formula & space group & system & method & remark & average volume per atom [Å³ per atom] & experiment \\
\hline
SrTiO3 & Imma & - & rev-vdW-DF2 & - & 12 & SrTiO3 (Pm-3m): volume 11.91 Å³/atom (diffraction) \\
CrGa4 & C2/m & - & GGA-PBE & - & 16 & - \\
InGaBSb3 & Cm & - & GGA-PBE & - & 28 & - \\
SnSi4C5 & I-4m2 & - & PET-OMat-S (machine-learned potential) & - & 12 & - \\
BaCa2Ti3O9 & Cmmm & at 6 GPa & LDA & - & 11 & - \\
TaVW2S8 & Pmm2 & - & LDA & doubtful & 17 & - \\
As2O5 & Fdd2 & -2.4% biaxial strain in the (100) plane & GGA-PBEsol & - & 15 & unstrained As2O5 (P212121): volume 12.07 Å³/atom (diffraction) \\
TiAl & P-6m2 & at 12 GPa & AM05 & - & 15 & - \\
SiC & P3m1 & -0.75% biaxial strain in the (0001) plane & GGA-PBEsol & - & 10 & unstrained SiC (R3m): volume 10.35 Å³/atom (diffraction) \\
In2Al3P4As & R3m & - & GFN1-xTB (tight binding) & - & 23 & - \\
cubic PbTiO3 & Pm-3m & - & GGA-PBE & - & 13 & PbTiO3 (P4mm): volume 12.66 Å³/atom (90 K, diffraction) \\
Nb2O5 & Pbam & +0.5% uniaxial strain along [010] & r²SCAN & - & 17 & unstrained Nb2O5 (C2/c): volume 11.91 Å³/atom (diffraction) \\